DFT results

orthorhombic GeZnSSe (#25) by PBE → mean atomic volume 21.2 Å3/atom
PtAl2 (P-3m1) by revPBE (remark: doubtful) → mean carrier speed at the Fermi energy 7.069 10⁵ m/s
tetragonal Ru2GeSi (#123), under 8 GPa by PBE → mean atomic volume 12.9 Å3/atom
monoclinic WGeSi (#8), uniaxial [001] strain of +1.6% by PBE → DOS near E_F (about ±0.4 eV) 0.205 states/eV per atom
Mo4HgPb (C2/m), at 3 GPa by PBEsol → length of lattice vector a 9.927 angstrom, lattice parameter b 3.306 angstrom, c 6.576 angstrom, density 12.91 g/cm^3, mean nearest-neighbor separation 2.723 angstrom, minimum distance from Hg to its nearest neighbors 2.888 angstrom
orthorhombic Cd2SbNbAs4 (#25) by PET-OMAD-S+D3(BJ) (machine-learned potential) (remark: without LO-TO splitting) → highest optical phonon frequency at Γ 306 cm⁻¹
tetragonal BaSrHf2O6 (#123), uniaxial [110] strain of -2.4% by PBE → theoretical lowest direct bandgap 3.789 eV
monoclinic LaScSi2O7 (#5), -2% biaxial strain parallel to (001) by PBE (remark: doubtful) → hole effective mass m_h* harmonically averaged over directions 2.117 mₑ
tetragonal TaVCo2 (#123) by PET-OMat-S (machine-learned potential) → lowest ω_opt(Γ) (< 0 if imaginary) 112.5 cm⁻¹
rhombohedral Sn4S7Se (#160), uniaxial [1-100] strain of +1.5% by PET-MAD-S 1.6 (machine-learned potential) → ΔE vs. the undeformed cell 1.187 meV atom⁻¹, uniaxial normal stress (compression negative) 1.038 GPa
rhombohedral Pd3Cu3Sn2 (#166) by SevenNet-l3i5 (machine-learned potential) → ΔH_f -0.24 eV atom⁻¹
trigonal Cd2SSe (#156), P3m1 atomic arrangement with 17% mixed pairs by PW91 (remark: doubtful: it includes the strain energy of another functional's geometry) → E − E(P3m1 order, 33% unlike pairs) -0.486 meV atom⁻¹
LaCo4Sb12 (Im-3) by PBE → magnetization M 0.00 Bohr magnetons per atom
monoclinic LiAg3Cl4 (#12), -1.5% biaxial strain parallel to (001) by PBE → longest Li bond length in the first coordination shell 2.721 angstrom, strain perpendicular to the (001) plane 2.043 %
cubic BaSrZr2O6 (#225) by TPSS (remark: doubtful) → hole effective mass m_h* harmonically averaged over directions 1.246 mₑ
monoclinic HfZrN2 (#12), R-3m configuration by r2SCAN → mean atomic volume 11.8 Å3/atom
trigonal HgCd2STe2 (#156) by PET-OMat-S (machine-learned potential) → mean atomic volume 33.0 Å3/atom
TiMoRh3Co3 (P-4m2) by LDA → DOS near E_F (about ±0.2 eV) 0.835 states/eV per atom
YSc2InN4 (P1) by PBEsol → mean atomic volume 12.4 Å3/atom
orthorhombic CdMn2O4 (#70) by revTPSS → m_e* 0.87 mₑ
cubic CaMgGe (#216), -3% biaxial strain parallel to (111) by PBE+D3 → ΔE vs. the undeformed cell 12.65 meV atom⁻¹, avg. in-plane stress (+ = tension) -2.742 GPa
orthorhombic FeCo3PtNi3 (#25), uniaxial [010] strain of +2.4% by EAM (force field) → mean atomic volume 11.5 Å3/atom
cubic Ag3Sn (#221) by PBE → mean atomic volume 19.4 Å3/atom [lab value: Ag3Sn (Pmmn): volume = 18.49 Å³/atom (diffraction)]
SnZnSe2 (R-3m) by PBE (remark: without LO-TO splitting) → highest optical phonon frequency at Γ 149 cm⁻¹
rock-salt NaF (Fm-3m), +2% biaxial strain in the (001) plane by HSE06@PBE → theoretical energy gap 8.52 eV [lab value: unstrained NaF (NaCl structure, Fm-3m): band gap = 11.6 eV]
tetragonal Ca2PbSnF8 (#99) by HSE06@PBE → theoretical energy gap 4.32 eV
hexagonal BaSi2 (#191) by r2SCAN → mean atomic volume 25.4 Å3/atom [lab value: volume = 26.87 Å³/atom (diffraction)]
monoclinic MnZnS2 (#8) by PBEsol → ΔH_f -0.66 eV atom⁻¹
orthorhombic ZrHf2TiO8 (#21) by MACE-MPA-0 (machine-learned potential) → ΔH_f -3.53 eV atom⁻¹
hexagonal ZrNbN2 (#187), +0.5% biaxial strain parallel to (0001) by MACE-MPA-0 (machine-learned potential) → ΔE vs. the undeformed cell 0.990 meV atom⁻¹, avg. in-plane stress (+ = tension) 2.769 GPa
Ti2NbCN2 (Imm2) by PET-OMAD-S (machine-learned potential) → mean atomic volume 9.9 Å3/atom
hexagonal Cu2SnBi (#187) by PBEsol (remark: doubtful) → mean carrier speed at the Fermi energy 8.494 10⁵ m/s